DFT results

Within DFT-PBE, CsCl-type ZnY is found to have a shear modulus (Hill average) of 33.72 GPa, a Young's modulus (Hill average) of 85.62 GPa, an elastic constant C11 of 91.92 GPa, an elastic constant C12 of 46.93 GPa, an elastic constant C44 of 44.23 GPa and a Poisson's ratio (Hill average) of 0.270. When it is measured, the C11 is 99.7 GPa (single crystal, single-crystal measurement), the C12 is 46.5 GPa (single crystal, single-crystal measurement) and the C44 is 47.3 GPa (single crystal, single-crystal measurement).

Within DFT-PBEsol, Cr3Si-type Nb3Sb is found to have a shear modulus (Hill average) of 89.18 GPa, a Young's modulus (Hill average) of 231.0 GPa, an elastic constant C11 of 336.2 GPa, an elastic constant C12 of 113.4 GPa, an elastic constant C44 of 76.81 GPa and a Poisson's ratio (Hill average) of 0.295.

Within DFT-PBEsol, rocksalt barium monosulfide (under 1 GPa) is found to have a shear modulus (Hill average) of 26.83 GPa, a Young's modulus (Hill average) of 68.51 GPa, an elastic constant C11 of 115.6 GPa, an elastic constant C12 of 18.87 GPa and an elastic constant C44 of 17.69 GPa.

AlCuTi (P3m1) was studied in DFT-PBEsol, where its shear modulus (Hill average) equals 46.39 GPa, its Young's modulus (Hill average) equals 122.7 GPa, its elastic constant C11 equals 179.8 GPa, its elastic constant C12 equals 72.41 GPa, its elastic constant C13 equals 74.12 GPa and its elastic constant C33 equals 245.0 GPa.

Within DFT-PBEsol, SnSi3 (Fmm2) (-0.5% biaxial strain in the (001) plane) is found to have a shear modulus (Hill average) of 34.43 GPa, a Young's modulus (Hill average) of 88.92 GPa, an energy relative to the unstrained cell of 0.468 meV/atom, a mean in-plane stress, positive in tension of -0.575 GPa, a Poisson's ratio (Hill average) of 0.291 and a longitudinal speed of sound in a polycrystal of 5.815 km/s.

WSTe (F-43m) was studied in PET-OMAD-S (machine-learned potential), where its shear modulus (Hill average) equals 23.96 GPa, its Young's modulus (Hill average) equals 64.24 GPa, its elastic constant C11 equals 91.80 GPa, its elastic constant C12 equals 54.71 GPa, its elastic constant C44 equals 28.44 GPa and its Poisson's ratio (Hill average) equals 0.340.

In2ScYN4 (I-4m2) was studied in MACE-MPA-0 (machine-learned potential), where its shear modulus (Hill average) equals 92.52 GPa, its Young's modulus (Hill average) equals 234.7 GPa, its elastic constant C11 equals 265.2 GPa, its elastic constant C12 equals 98.20 GPa, its elastic constant C13 equals 124.4 GPa and its elastic constant C33 equals 303.6 GPa.

Within PET-OMat-S (machine-learned potential), MgAl2O4 spinel (Fd-3m) is found to have a shear modulus (Hill average) of 102.2 GPa, a Young's modulus (Hill average) of 257.7 GPa, an elastic constant C11 of 265.5 GPa, an elastic constant C12 of 137.3 GPa, an elastic constant C44 of 139.7 GPa and a Poisson's ratio (Hill average) of 0.261. Experiment gives MgAl2O4 (Fd-3m) a shear modulus of 107 GPa (cubic, 293 K, polycrystal average from single-crystal data), a Young's modulus of 240 GPa (spinel, ceramic, 293 K), a C11 of 282.48 GPa (spinel, single crystal, 298 K, adiabatic, synthetic crystal, ultrasonic pulse-superposition), a C12 of 155.4 GPa (cubic, single crystal, 298 K), a C44 of 153 GPa (298 K) and a Poisson's ratio of 0.26 (spinel, polycrystal).

Within DFT-PBE, ScInN2 (P3m1) is found to have a shear modulus (Hill average) of 48.44 GPa, a Young's modulus (Hill average) of 129.4 GPa, an elastic constant C11 of 214.4 GPa, an elastic constant C12 of 111.7 GPa and an elastic constant C13 of 95.21 GPa.

L12 Ir3Nb was studied in PET-MAD-S 1.6 (machine-learned potential), where its shear modulus (Hill average) equals 199.0 GPa, its Young's modulus (Hill average) equals 479.1 GPa, its elastic constant C11 equals 474.7 GPa, its elastic constant C12 equals 167.2 GPa, its elastic constant C44 equals 236.4 GPa and its Poisson's ratio (Hill average) equals 0.204.

Hf2LuB6 (R-3m) was studied in PET-OMAD-S (machine-learned potential), where its shear modulus (Hill average) equals 203.1 GPa, its Young's modulus (Hill average) equals 479.5 GPa, its highest zone-centre vibration of the computed cell equals 774.8 cm⁻¹, its energy of mixing from LuB2 and HfB2 in the P6/mmm structure equals 0.966 meV/atom, its Poisson's ratio (Hill average) equals 0.181 and its longitudinal speed of sound in a polycrystal equals 6.896 km/s.

Within rigid-ion Morse (force field), CaZn3O4 (P-43m) is found to have a shear modulus (Hill average) of 19.73 GPa, a Young's modulus (Hill average) of 56.22 GPa, an elastic constant C11 of 139.7 GPa, an elastic constant C12 of 116.5 GPa, an elastic constant C44 of 28.19 GPa and a Poisson's ratio (Hill average) of 0.425.

wurtzite magnesium selenide was studied in DFT-PBEsol, where its shear modulus (Hill average) equals 14.47 GPa, its Young's modulus (Hill average) equals 39.42 GPa, its energy relative to the rocksalt structure equals 44.89 meV/atom, its Poisson's ratio (Hill average) equals 0.362 and its longitudinal speed of sound in a polycrystal equals 4.518 km/s.

PtHfSi (Pnma) was studied in PET-OMAD-S (machine-learned potential), where its shear modulus (Hill average) equals 93.16 GPa, its Young's modulus (Hill average) equals 239.7 GPa, its Poisson's ratio (Hill average) equals 0.287, its longitudinal speed of sound in a polycrystal equals 4.703 km/s, its transverse speed of sound in a polycrystal equals 2.572 km/s and its elastic Debye temperature equals 340.4 K.

rhombohedral tetraaluminium tricarbide (R-3m) (+1.6% [0001] uniaxial strain) was studied in DFT-PBEsol, where its shear modulus (Hill average) equals 111.7 GPa, its Young's modulus (Hill average) equals 271.1 GPa, its elastic constant C11 equals 328.8 GPa, its elastic constant C12 equals 118.0 GPa and its elastic constant C13 equals 48.03 GPa.

Within PET-OMAD-S (machine-learned potential), AlPt2Ti (P4mm) is found to have a shear modulus (Hill average) of 41.91 GPa, a Young's modulus (Hill average) of 116.0 GPa, an elastic constant C11 of 183.7 GPa, an elastic constant C12 of 174.8 GPa, an elastic constant C13 of 126.4 GPa and an elastic constant C33 of 281.3 GPa.